[PBE+D3(BJ)] CsCl-type LiHg [Pm-3m, #221] (remark: without LO-TO splitting): highest zone-center phonon = 285 cm-1
[PBE+D3(BJ)] sphalerite (zinc sulphide) (remark: without LO-TO splitting): highest zone-center phonon = 279 cm-1 [measured: highest zone-centre phonon 277 cm⁻¹ (Raman scattering at room temperature)]
[DFT (PBEsol)] strontium hafnium sulfide [P3m1, #156] (remark: without LO-TO splitting): highest zone-center phonon = 356 cm-1
[DFT (PBEsol)] lanthanum scandate [P3m1, #156] (remark: without LO-TO splitting): highest zone-center phonon = 576 cm-1
[GFN1-xTB (tight binding)] SnGe3 [Cmcm, #63] (remark: without LO-TO splitting): highest zone-center phonon = 246 cm-1
[SevenNet-0 (machine-learned potential)] CaZn2O3 [P3m1, #156] (remark: without LO-TO splitting): highest zone-center phonon = 557 cm-1
[DFT-LDA] Mg3ZnO4 [Pm-3m, #221], under 15 GPa pressure (remark: without LO-TO splitting): highest zone-center phonon = 590 cm-1
[MACE-MPA-0 (machine-learned potential)] KScO2 [R-3m, #166] (remark: without LO-TO splitting): highest zone-center phonon = 500 cm-1